First-principles data

1T-platinum disulfide (space group P-3m1), +0.75% shear strain between [1-100] and [0001] | SevenNet-l3i5+D3(BJ) (machine-learned potential) | strain energy per atom: 0.089 meV per atom | shear stress τ: 0.216 GPa
AgMo3NbTa (space group Cmm2) | DFT-PBEsol | minimum optical phonon frequency ω_min at the Γ point (imaginary modes negative): 23.86 cm⁻¹ | electron-phonon coupling strength λ: 0.949 | 300 K electron mean free path: 5.096 nm
AlGe2O6Ta (space group Pmm2) | SevenNet-0 (machine-learned potential) (remark: without LO-TO splitting) | ω_max(Γ): 776 cm⁻¹
Au2CoIn2 (space group P3m1) | DFT-PBEsol | lattice parameter a: 4.416 Å | lattice parameter c: 5.502 Å | D_calc: 12.20 g/cc | average nearest-neighbor distance ⟨dNN⟩: 2.676 Å
Cd4Mg2SSe4Te (space group C2/m) | N12 | minimum optical phonon frequency ω_min at the Γ point (imaginary modes negative): -59.67 cm⁻¹
Pd2CuSn4 (space group R-3m), at 3 GPa | PET-OMAD-S (machine-learned potential) | volume per atom: 19.8 Å^3/atom
AlGaN2 (space group Pmc2_1), -3% biaxial strain in the (001) plane, other dimensions held | DFT (r2SCAN) | strain energy per atom: 34.48 meV per atom | average of the two in-plane principal stresses (tension taken as positive): -17.66 GPa
Mg2SiO4 (space group P-3m1) | DFT (LDA) | volume per atom: 10.2 Å^3/atom [expt.: Mg2SiO4 (Pnma): volume 10.34 Å³/atom (diffraction)]
ZnWO4 (zinc tungstate) (space group I4_1/a) | rVV10 | minimum optical phonon frequency ω_min at the Γ point (imaginary modes negative): -71.41 cm⁻¹
Ca2MgRh2 (space group Immm) | hybrid DFT (HSE06) (remark: without LO-TO splitting) | ω_max(Γ): 301 cm⁻¹
MoSe4Zr (space group C2/m) | DFT (LDA) (remark: doubtful: it includes the strain energy of another functional's geometry) | formation energy from the elements: -0.82 eV atom⁻¹
BaCuO2 (space group Cmcm) | DFT-PBEsol | computed band gap: 0.00 eV
ScAlPAs (space group P3m1) | WC | formation energy from the elements: -0.67 eV atom⁻¹
BiIn2LaTe4 (space group P2/m) | r2SCAN+SOC | formation energy from the elements: -0.72 eV atom⁻¹
Pt2S2Se4Ti (space group P3m1), at 4 GPa | GFN1-xTB (tight binding) | volume per atom: 17.3 Å^3/atom
Ba3O9Sc4 (space group R-3), +4.5% biaxial strain in the (11-20) plane, other dimensions held | DFT (r2SCAN) | average nearest-neighbor distance ⟨dNN⟩: 2.242 Å | minimum first-shell distance around Sc: 2.098 Å | longest Sc bond length in the first coordination shell: 2.370 Å
Ag2Pd3Zn (space group P4/mmm) | DFT (r2SCAN) | lattice parameter a: 2.917 Å | lattice parameter c: 10.82 Å | D_calc: 10.83 g/cc | average nearest-neighbor distance ⟨dNN⟩: 2.694 Å
ScTa2Zn6 (space group P6/mmm) | TM | near-Fermi-level density of states (DOS, window half-width ≈ 0.2 eV): 0.574 states/eV per atom
AgBiMg (space group P6_3mc) | vdW-DF-cx+U | near-Fermi-level density of states (DOS, window half-width ≈ 0.2 eV): 0.236 states/eV per atom
CdAl4As4Te (space group R3m) | AM05 (remark: doubtful) | effective mass of electrons: 0.10 mₑ
C3NbTa2Ti3 (space group P3m1) | PET-OMat-S (machine-learned potential) | formation energy from the elements: -0.61 eV atom⁻¹
PbWO4 (lead tungstate) (space group Cmcm) | DFT (r2SCAN) | harmonic average of the effective mass of holes over crystal directions: 0.888 mₑ
Mg2PbS3 (space group P-3m1), +1% biaxial strain in the (0001) plane | rMGGAC | computed band gap: 1.77 eV
Ba2LaRuO6 (space group R-3) | optB88-vdW (remark: not the ground state) | net spin moment: 0.30 μB/atom
B2BiFeO6 (space group R-3) | hybrid DFT (HSE06) (remark: not the ground state) | minimum optical phonon frequency ω_min at the Γ point (imaginary modes negative): 113.8 cm⁻¹
As2CrZr (space group P-3m1) | DFT-PBEsol | polycrystalline transverse sound velocity: 3.210 km s⁻¹ | Debye temperature from elastic wave velocities: 406.6 K
C3NbTi5 (space group P31m) | HSEsol | near-Fermi-level density of states (DOS, window half-width ≈ 0.2 eV): 0.518 states/eV per atom
Co4Ge6MoW (space group I4/mmm) | DFT (r2SCAN) | volume per atom: 13.0 Å^3/atom
CuAgCdGeS2Te2 (space group C2) | evGW0@r2SCAN | computed lowest direct bandgap: 0.524 eV
CdMg4O5 (space group I-4m2) | MACE-MPA-0 (machine-learned potential) | volume per atom: 13.0 Å^3/atom
Cd2Gd2Ge4NiPt (space group C222) | hybrid DFT (HSE06) | net spin moment: 1.41 μB/atom
AgBeCuGeTe4 (space group I-4) | DFT-PBEsol | formation energy from the elements: -0.08 eV atom⁻¹